Simulation summary

O4SiZr [I41/amd, no. 141]
functional: HSE06@PBE
calculated band gap: 6.89 eV
measured: band gap 7.1 eV (estimate from synchrotron-excited luminescence spectra)

NaTl [Fd-3m, no. 227], (001) surface plane, 5.6 Å slab
functional: PBEsol
calculated band gap: 0.00 eV

Pb3SnO4 [Pmm2], sheet, 2 layers
functional: r²SCAN
calculated band gap: 1.78 eV

AgCdLi2 [F-43m, no. 216]
functional: PBEsol
calculated band gap: 0.00 eV

Sn2PbSi [R3m], (11-20) surface, 4.5 Å film
functional: r²SCAN
calculated band gap: 0.00 eV

delta-GaSe
functional: r2SCAN+D3(BJ)
calculated band gap: 1.42 eV
measured: GaSe (P63mc): band gap 3.5 eV (film, 1 layer, 77 K, scanning tunnelling spectroscopy)

GaS [R-3m, no. 166], 2D slab, 2 layers thick
functional: HSE06@PBE
calculated band gap: 2.84 eV
measured: GaS (3-layer polytype, R-3m): band gap 2.55 eV (film, room-temperature photoluminescence)

Bi4GeSnTe8 [C2/m, no. 12]
functional: HSE06@PBE
calculated band gap: 0.69 eV